- Al2SSe2 (Cc), -2% biaxial strain in the (010) plane: r2SCAN meta-GGA (remark: without LO-TO splitting) highest-frequency Γ mode without LO–TO splitting 495 cm-1
- Mo-Ru-Al compound MoRu₃Al₂ (P4/mmm), lattice fixed to that of MoRu₃Si₂: SG4 (remark: without LO-TO splitting) highest-frequency Γ mode without LO–TO splitting 369 cm-1
- Cd2OS (P3m1), at 1 GPa: optPBE-vdW (remark: without LO-TO splitting) highest-frequency Γ mode without LO–TO splitting 399 cm-1
- powellite (CaMoO₄), +2% biaxial strain parallel to (110): DFT (PBEsol) (remark: without LO-TO splitting) highest-frequency Γ mode without LO–TO splitting 876 cm-1; vs expt.: unstrained CaMoO4 (I41/a): highest zone-centre phonon = 879 cm⁻¹ (spontaneous Raman)
- HfV₃Ga₂N₂ (hafnium vanadium gallium nitride) (P3m1): SevenNet-0 (machine-learned potential) (remark: without LO-TO splitting) highest-frequency Γ mode without LO–TO splitting 472 cm-1
- FePdPt2 (P4/mmm), -0.75% uniaxial strain along [110]: EAM (force field) (remark: without LO-TO splitting) highest-frequency Γ mode without LO–TO splitting 224 cm-1
- Sr₂FeO₃ (strontium iron oxide) (Immm): DFT (PBEsol) (remark: without LO-TO splitting) highest-frequency Γ mode without LO–TO splitting 574 cm-1
- Hf-W-In compound Hf₂WIn (P4/mmm): PET-OMat-S (machine-learned potential) (remark: without LO-TO splitting) highest-frequency Γ mode without LO–TO splitting 166 cm-1
- La6As2Se3S (C2): PET-OMat-S (machine-learned potential) (remark: without LO-TO splitting) highest-frequency Γ mode without LO–TO splitting 217 cm-1
- Hf-Nb compound Hf₄Nb₃ (I4/mmm): PET-OMat-S (machine-learned potential) (remark: without LO-TO splitting) highest-frequency Γ mode without LO–TO splitting 164 cm-1
- Ta-Mn-Co-Pd compound Ta₆Mn₄CoPd (I4/mmm): DFT (PBEsol) (remark: without LO-TO splitting) highest-frequency Γ mode without LO–TO splitting 290 cm-1
- Mg4ZnS5 (R3m): DFT (PBEsol) (remark: without LO-TO splitting) highest-frequency Γ mode without LO–TO splitting 410 cm-1
- Rb3K3TeS2Se3 (R3), +1.5% uniaxial strain along [1-100]: PET-OMat-S (machine-learned potential) (remark: without LO-TO splitting) highest-frequency Γ mode without LO–TO splitting 347 cm-1
- CuBiOTe (P4/nmm), +0.75% axial strain in the [100] direction: PET-MAD-S 1.6 (machine-learned potential) (remark: without LO-TO splitting) highest-frequency Γ mode without LO–TO splitting 380 cm-1
- Ag₂ZnSiTe₄ (I-42m): MACE-MPA-0 (machine-learned potential) (remark: without LO-TO splitting) highest-frequency Γ mode without LO–TO splitting 299 cm-1
- Ba-Zn-In compound Ba₄ZnIn (P4/mmm): DFT (PBEsol) (remark: without LO-TO splitting) highest-frequency Γ mode without LO–TO splitting 101 cm-1
- SrCO3 (R3m), +2% uniaxial strain along [1-100]: r2SCAN+D3(BJ)-ATM (remark: without LO-TO splitting) highest-frequency Γ mode without LO–TO splitting 1442 cm-1; vs expt.: unstrained SrCO3 (Pnma): highest zone-centre phonon = 1546 cm⁻¹ (298 K, Raman spectroscopy)
- Hf₂TaIrO₈ (hafnium tantalum iridium oxide) (Cmm2): PET-OMAD-S (machine-learned potential) (remark: without LO-TO splitting) highest-frequency Γ mode without LO–TO splitting 784 cm-1
- In2GaTeSe2 (P3m1), -0.8% uniaxial strain along [11-20]: rVV10 (remark: without LO-TO splitting) highest-frequency Γ mode without LO–TO splitting 239 cm-1
- Cd4HgSeTe4 (I-4m2): vdW-DF (remark: without LO-TO splitting) highest-frequency Γ mode without LO–TO splitting 163 cm-1
- Mo-Pt compound MoPt₂ (Immm), +1.6% equibiaxial strain in (100), other strain components zero: PET-OMat-S (machine-learned potential) (remark: without LO-TO splitting) highest-frequency Γ mode without LO–TO splitting 162 cm-1
- CdZn₄Se₂Te₃ (R3m), +1% axial strain in the [1-100] direction: DFT (PBEsol) (remark: without LO-TO splitting) highest-frequency Γ mode without LO–TO splitting 222 cm-1
- Nb3Al5 (Cmmm): PET-OMAD-S (machine-learned potential) (remark: without LO-TO splitting) highest-frequency Γ mode without LO–TO splitting 336 cm-1
- CsRbAu₂O₄ (cesium rubidium gold oxide) (Amm2), pressurized to 2 GPa: HSE06 hybrid DFT (remark: without LO-TO splitting) highest-frequency Γ mode without LO–TO splitting 642 cm-1
- TlTeS (P1): DFT (PBEsol) (remark: without LO-TO splitting) highest-frequency Γ mode without LO–TO splitting 311 cm-1
- Bi3Tl3Se2STe3 (Cm): PET-OMat-S (machine-learned potential) (remark: without LO-TO splitting) highest-frequency Γ mode without LO–TO splitting 159 cm-1
- RbKS (F-43m): DFT-LDA (remark: without LO-TO splitting) highest-frequency Γ mode without LO–TO splitting 184 cm-1
- LiAu2BiCl6 (R-3): r2SCAN meta-GGA (remark: without LO-TO splitting) highest-frequency Γ mode without LO–TO splitting 254 cm-1
- Sn₄SSe₂Te (P4/mmm): DFT (PBEsol) (remark: without LO-TO splitting) highest-frequency Γ mode without LO–TO splitting 169 cm-1
- B11 TiAu (P4/nmm), +0.8% axial strain in the [001] direction: rev-vdW-DF2 (remark: without LO-TO splitting) highest-frequency Γ mode without LO–TO splitting 286 cm-1
- V-Ir-Co compound VIrCo (P6₃/mmc), -1.5% biaxial strain parallel to (0001): HSE06 hybrid DFT (remark: without LO-TO splitting) highest-frequency Γ mode without LO–TO splitting 313 cm-1
- Mg-Y-Zn-Al compound Mg₃Y₃Zn₂Al (P-62m): DFT (PBEsol) (remark: without LO-TO splitting) highest-frequency Γ mode without LO–TO splitting 312 cm-1